Calculated properties

Q: What does Tersoff (force field) give for SiGe in Imm2 (-0.5% biaxial strain in the (001) plane)?
A: The E_strain is 0.621 meV atom⁻¹ and the average in-plane normal stress (+ tensile, − compressive) is -0.884 GPa.

Q: What does r²SCAN give for tetragonal Co6NbW in P4/mmm?
A: The lattice constant a is 3.581 angstrom, the c-axis lattice parameter is 7.159 angstrom, the density is 11.40 g/cm³, the average nearest-neighbor distance ⟨dNN⟩ is 2.510 angstrom, the min. Co–1NN distance is 2.502 angstrom and the longest Co–neighbour distance in the first coordination sphere is 2.562 angstrom.

Task: estimate the GGA-PBE result for monoclinic Ni3PtGeSi3 in Pm.
Answer: D(E) averaged from about 0.2 eV below to about 0.2 eV above EF 0.306 states/eV per atom

Task: estimate the HSE06@PBE result for orthorhombic Ta2O5 in Cmmm ((001) biaxial strain, ε = -0.5%).
Answer: calculated minimum vertical band gap 4.550 eV
Measurements on unstrained Ta2O5 (Amm2) find a band gap of 4.0 eV (powder, diffuse reflectance).

Q: What does LDA (VWN) give for cubic Laves phase Zn2Zr?
A: The D(E) averaged from about 0.2 eV below to about 0.2 eV above EF is 1.276 states/eV per atom.

Task: estimate the MACE-MPA-0 (machine-learned potential) result for monoclinic Sc2GeSiO7 in Cm (remark: without LO-TO splitting).
Answer: ω_max(Γ) 1013 cm-1

Q: What does Stillinger-Weber (force field) give for trigonal HgZn5S6 in P3m1?
A: The C44 is 20.67 GPa, the Poisson's ratio (Hill) is 0.367, the vL (polycrystal) is 4.729 km s⁻¹, the polycrystalline transverse sound velocity is 2.167 km s⁻¹ and the ΘD (elastic) is 265.1 K.

Q: What does mBJ give for ZrSi2O6 in C222 (+3.6% biaxial strain in the (001) plane)?
A: The calculated minimum vertical band gap is 6.311 eV.

Task: estimate the r2SCAN+rVV10 result for Li4NbO4 in I4/m (at 4 GPa).
Answer: D(E) averaged from about 0.2 eV below to about 0.2 eV above EF 0.028 states/eV per atom

Q: What does r²SCAN give for trigonal Al10WNb in P312 ((0001) biaxial strain, ε = +1%)?
A: The ε⊥ (normal to the (0001) plane) is -0.459 %.

Q: What does GGA-PBEsol give for fluorite-type SrCl2 in Fm-3m?
A: The formation enthalpy is -2.6 eV/atom.
Experiment gives SrCl2 (Fm-3m) a formation enthalpy of -828 kJ/mol, or -2.86 eV/atom (standard enthalpy, from Born-Haber cycle data).

Q: What does MACE-MPA-0 (machine-learned potential) give for Zn2HgS2Se in Cm?
A: The K0 is 58 GPa.

Q: What does GGA-PBEsol give for rhombohedral Mg17La2 in R-3m?
A: The C33 is 82.33 GPa, the C44 is 27.75 GPa, the Poisson's ratio (Hill) is 0.205, the vL (polycrystal) is 5.584 km s⁻¹, the polycrystalline transverse sound velocity is 3.402 km s⁻¹ and the ΘD (elastic) is 386.1 K.

Q: What does LDA give for rhombohedral CrTiO3 in R3c?
A: The total magnetic moment per atom is 0.4 Bohr magnetons per atom.

Q: What does RPBE give for TiTaSi4 in F222?
A: The D(E) averaged from about 0.2 eV below to about 0.2 eV above EF is 0.262 states/eV per atom.

Q: What does PET-OMat-S (machine-learned potential) give for GaAlNSb in R3m (remark: without LO-TO splitting)?
A: The ω_max(Γ) is 648 cm-1.

Task: estimate the PBE+U result for ilmenite-type NiMnO3.
Answer: volume per atom 10 Å3/atom

Task: estimate the mBJ result for hexagonal SnMgNa2 in P63/mmc ((0001) plane strained biaxially by +3%, remaining dimensions unchanged).
Answer: calculated band gap 0.5 eV

Task: estimate the MACE-MPA-0 (machine-learned potential) result for Ni3AuSn2 in P-3m1.
Answer: volume per atom 15 Å3/atom

Q: What does GGA-PBE give for wurtzite LiCl?
A: The formation enthalpy is -1.9 eV/atom.
In the lab, LiCl (Fm-3m) shows a formation enthalpy of -409 kJ/mol, or -2.12 eV/atom (298 K, thermochemical tables).

Task: estimate the GGA-PBEsol result for rutile-type ZrO2 (remark: without LO-TO splitting).
Answer: ω_max(Γ) 768 cm-1
Measurements on ZrO2 (monoclinic, P21/c) find a highest zone-centre phonon of 757 cm⁻¹ (highest Raman-active mode, Raman spectroscopy).

Q: What does GGA-PBE give for cubic ordered Ge2.5Si0.5N4 in F-43m ((001) plane strained biaxially by -3%, remaining dimensions unchanged)?
A: The average in-plane normal stress (+ tensile, − compressive) is -18.71 GPa.

Q: What does r²SCAN give for monoclinic SnRuPb2O6 in C2/m?
A: The calculated band gap is 0.0 eV.

Q: What does WC give for NaCl-type VH?
A: The calculated band gap is 0.0 eV.

Task: estimate the GGA-PBE result for cubic Ga3O4 in Fd-3m (in the unit cell of Co3O4).
Answer: average nearest-neighbor distance ⟨dNN⟩ 1.908 angstrom and d_avg (Ga site to first-shell neighbours) 1.933 angstrom

Task: estimate the HSE06@PBE result for WMoSe3Te in P3m1 (-2.25% uniaxial strain along [1-100]).
Answer: calculated band gap 1.1 eV

Task: estimate the GGA-PBEsol result for B1 HgTe (initial structure: P3121) (remark: doubtful: the cell's symmetry or starting geometry may have kept it from a lower structure).
Answer: volume per atom 27 Å3/atom
Experimentally, HgTe (F-43m) has a volume of 33.70 Å³/atom (diffraction).

Q: What does MACE-MPA-0 (machine-learned potential) give for LaMg2Al3 in P6/mmm?
A: The C44 is 36.81 GPa, the Poisson's ratio (Hill) is 0.227, the vL (polycrystal) is 5.581 km s⁻¹, the polycrystalline transverse sound velocity is 3.316 km s⁻¹ and the ΘD (elastic) is 392.8 K.

Task: estimate the GGA-PBE result for rhombohedral Al2GaLuS6 in R3.
Answer: hole eff. mass (directional harmonic avg.) 0.946 m_e

Task: estimate the LDA result for tetragonal InAgO2 in P4/mmm (remark: doubtful).
Answer: D(E) averaged from about 0.2 eV below to about 0.2 eV above EF 0.296 states/eV per atom

Task: estimate the PBEsol0 result for tetragonal HgAuAgSiS4 in I-4.
Answer: calculated minimum vertical band gap 1.595 eV

Task: estimate the MACE-MPA-0 (machine-learned potential) result for ZrTiGe2 in Pmma (+1% biaxial strain in the (001) plane) (remark: doubtful).
Answer: E_strain 3.068 meV atom⁻¹ and average in-plane normal stress (+ tensile, − compressive) 2.673 GPa